Calculated properties

Within HSE06, cubic GeTe (remark: doubtful: the step to a band edge, which was taken from another method's bands, may not hold here) is found to have a calculated band gap of 0.53 eV. In the lab, GeTe (amorphous) shows an optical gap of 0.7 eV (298 K, Tauc gap).
HfN$_4$Si$_2$ in Cc (at 4 GPa) was studied in GLLB-SC, where its calculated band gap equals 3.86 eV.
MoSSe in P6$_3$mc was studied in PBE0@PBE, where its calculated band gap equals 1.79 eV. In the lab, MoSSe (P3m1) shows an optical gap of 1.78 eV (film, 1 layer, 0 K, photoluminescence of the neutral exciton).
Within HSE06@PBE, Ge$_2$Se$_3$Sn$_2$Te in Pm is found to have a calculated band gap of 0.99 eV.
Within HSE06@PBE, CdCs$_2$I$_6$Sn in P4/m (-0.75% biaxial strain in the (100) plane) is found to have a calculated band gap of 1.11 eV.
Within HSE06@PBE, GeHfO$_6$Pb in P2 is found to have a calculated band gap of 3.76 eV.
Within LDA, FeSi-type RuSi in P2$_1$3 (+2.4% biaxial strain in the (001) plane) (remark: doubtful: the gap is so narrow that the bands may be crossed or inverted) is found to have a calculated band gap of 0.02 eV. As measured, unstrained RuSi (P213) has a band gap of 0.26 eV (electrical transport).
BiSeCl in Pnma (+2.25% shear strain between [010] and [001]) was studied in PBE, where its calculated band gap equals 1.59 eV.
NbSeTe in P3m1 was studied in rVV10, where its calculated band gap equals 0.00 eV.
Within vdW-DF-cx, Pb$_3$SeTe$_2$ in P3m1 is found to have a calculated band gap of 0.41 eV.
Within PBE0, zinc-blende CdSe in F-43m is found to have a calculated band gap of 2.14 eV. In the lab, it shows a band gap of 1.7 eV (sphalerite, 300 K, direct).
SeTe$_2$Y$_2$ in P-6m2 was studied in GW (G0W0 from PBE), where its calculated band gap equals 1.51 eV.
Within PBE+D3(BJ), BiSb$_3$Te$_6$ in R-3m is found to have a calculated band gap of 0.00 eV. Experimentally, BiSb3Te6 (alloy, R-3m) has a band gap of 0.17 eV (FTIR absorption edge).
Within GW (G0W0 from PBE), zinc-blende SnC in F-43m is found to have a calculated band gap of 1.22 eV.
Au$_5$HI$_4$ in I4/mmm was studied in PBEsol+D3(BJ), where its calculated band gap equals 0.00 eV.
Within r2SCAN+rVV10, MoTaTe$_4$ in P-6m2 (+2.4% biaxial strain in the (0001) plane) is found to have a calculated band gap of 0.00 eV.
ordered Hf$_{0.5}$Zr$_{0.5}$O$_2$ in I4$_1$/amd was studied in RPBE, where its calculated band gap equals 3.54 eV.
NaCl-type SeYb was studied in PBE+SOC, where its calculated band gap equals 0.00 eV. In experiments on it, the band gap is 1.35 eV (lower end of a quoted experimental range).
C$_4$Si$_3$Ti in P3m1 was studied in GFN1-xTB (tight binding), where its calculated band gap equals 0.64 eV.
A free-standing 2D crystal of O$_2$PbSn (+1.6% biaxial strain in its plane) was studied in PBE0@PBE, where its calculated band gap equals 3.90 eV.
alpha-CoNaO$_2$ (+3% uniaxial strain along [1-100]) was studied in GW (G0W0 from PBEsol), where its calculated band gap equals 1.51 eV.
C$_6$GeSi$_6$Sn in R3m (-2% uniaxial strain along [11-20]) was studied in PBE, where its calculated band gap equals 0.00 eV.
AsClHg$_2$ in R3m was studied in LDA+SOC, where its calculated band gap equals 0.00 eV.
Within r2SCAN, Zn2In2O5 in P63/mmc is found to have a calculated band gap of 1.31 eV. Experiment gives Zn2In2O5 (phase not stated) a band gap of 2.9 eV (3.6e+20 carriers per cm³).
Within r2SCAN+SOC, C$_3$Hf$_4$Si in P6$_3$/mmc is found to have a calculated band gap of 0.00 eV.
Within RPBE, BrClPb in P4/nmm is found to have a calculated band gap of 2.82 eV.
LaTe$_4$V in P2/m was studied in r2SCAN+D3(BJ)-ATM, where its calculated band gap equals 0.00 eV.
Bi$_2$HfMg in R-3m was studied in PBE, where its calculated band gap equals 0.00 eV.
Within PBE, HfN$_4$TaZr$_2$ in P3m1 (-1% biaxial strain in the (0001) plane) is found to have a calculated band gap of 0.00 eV.
Within B3PW91, Hg3SeTe2 in P3m1 is found to have a calculated band gap of 0.00 eV.
Within WC, a free-standing 2D crystal of ReSSe$_3$W is found to have a calculated band gap of 0.00 eV.
Within GW (G0W0 from PBE), Cd2ZnS2Se in P3m1 is found to have a calculated band gap of 1.28 eV.